Simulation summary

| formula | space group | system | functional | remark | result | experiment |
|---|---|---|---|---|---|---|
| calcium iridate | No. 63 | Vac_{O}× defect (4-fold site), 30-atom simulation cell | SCAN | - | electronic density of states near the Fermi level (within about 0.4 eV) 0.343 states/eV per atom; spin polarisation near the Fermi level -33.96 %; maximum spin magnetic moment on a single atom 0.590 μB | - |
| Li₅Al₄ | No. 164 | - | PBE+D3(BJ) | doubtful: it includes the strain energy of another functional's geometry | ΔHf -0.21 eV/atom | - |
| tantalum(IV) carbide | - | (110)-oriented film, thickness ~8 Å, Ti replacing the outermost Ta atoms | r2SCAN meta-GGA | - | average nearest-neighbor distance 2.012 angstrom; out-of-plane distance between the outermost atoms 6.667 angstrom; distance from a substituent to the closest unsubstituted atom of the slab 1.976 angstrom | - |
| Hg2SeTe | Pmc21 | (110) surface, 7.7 Å film | HSE06 hybrid DFT | - | valence band maximum below the vacuum level 5.51 eV | - |
| SnGeTeSe | Pm | - | DFT-LDA | - | ΔE_mix vs. Pmn21 SnGeSe₂ and Pmn21 SnGeTe₂ 18.07 meV per atom | - |
| Sn₃GeO₈ | No. 47 | N_{O} defect (site 4 of 4), 1 in every 16 substituted | DFT (PBEsol) | - | a-axis length 3.154 angstrom; lattice parameter b 6.624 angstrom; c-axis length 6.689 angstrom; avg. dopant–NN distance (3 neighbors) 2.063 angstrom; relative change in volume per atom 0.867 % | - |
| Si₆GeCSn₄ | No. 6 | - | DFT (PBEsol) | doubtful | electronic density of states near the Fermi level (within about 0.4 eV) 0.206 states/eV per atom | - |
| RbAu | Pm-3m | (110) surface, 8.9 Å film | TPSS | - | conduction band minimum below the vacuum level 2.62 eV | - |
| TiAl₂ | No. 141 | (001) facet, thickness t = 6.0 Å | DFT-LDA | - | specific surface energy 1.84 J m⁻² | - |
| potassium chromite | No. 12 | - | HSEsol | - | calculated maximum bandgap in the neighbourhood of the Fermi energy 4.441 eV; calculated energy separation between the highest filled and lowest empty states 4.441 eV; maximum spin magnetic moment on a single atom 2.494 μB | - |
| delafossite PdCoO₂ | - | (11-20) facet, thickness t = 4.2 Å | DFT (PBEsol) | - | WF 4.59 eV | PdCoO2 (R-3m): work function = 7.8 eV (single crystal, (0001) face, scanning tunnelling microscopy) |
| Ba₂SrSn₃O₉ | No. 164 | - | DFT (PBE) | - | ΔE_mix vs. Pm-3m BaSnO₃ and Pm-3m SrSnO₃ 1.428 meV per atom | - |
| SnSiC2 | I-42d | - | HSE06@PBE | - | calculated maximum bandgap in the neighbourhood of the Fermi energy 2.087 eV; calculated energy separation between the highest filled and lowest empty states 2.087 eV | - |
| ZrTiSi₄ | No. 11 | - | DFT (PBE) | - | min. internuclear distance 2.413 angstrom | - |
| metallic silver | - | (0001)-oriented film, thickness ≈ 7 Å | DFT-LDA | doubtful | electronic density of states near the Fermi level (within about 0.2 eV) 0.308 states/eV per atom | - |
| CuPt-ordered Ga₂AsSb | - | Hg_{Ga} defect (next to 3 As and 1 Sb), 1 in every 14 substituted | DFT (PBE) | doubtful: it includes the strain energy of another functional's geometry | substitution energy 0.90 eV | - |
| Co₃NiSi₄ | No. 146 | - | DFT (PBE) | - | a-axis length 6.274 angstrom; c-axis length 7.724 angstrom | - |
| Ge2Si3 | C2/m | (110) surface, 7.7 Å film, hydrogen-capped | HSE06 hybrid DFT | - | conduction band minimum below the vacuum level 3.09 eV | - |
| Si₇C | No. 12 | Vac_{Si}× defect (site 5 of 7), 32-atom simulation cell | GFN1-xTB (tight binding) | - | electronic density of states near the Fermi level (within about 0.4 eV) 0.238 states/eV per atom | - |
| zirconium oxide | - | (010)-oriented film, thickness ~10 Å, S replacing the outermost O atoms | r2SCAN meta-GGA | - | valence band maximum below the vacuum level 7.25 eV | - |
| VSSe | P3m1 | sheet, 2 layers | PBE+D3(BJ) | - | cleavage energy 0.58 J m⁻² | - |
| NbWS₄ | No. 51 | - | DFT (PBEsol) | - | electronic density of states near the Fermi level (within about 0.4 eV) 0.482 states/eV per atom | - |
| RhNi₂Al₃ | No. 12 | (001) facet, thickness t = 6.2 Å | DFT (PBEsol) | - | calculated band gap 0.00 eV | - |
| aluminium | - | (10-10)-oriented film, thickness ~7 Å, Ru replacing the outermost Al atoms | DFT (PBE) | doubtful | electronic density of states near the Fermi level (within about 0.2 eV) 0.735 states/eV per atom | - |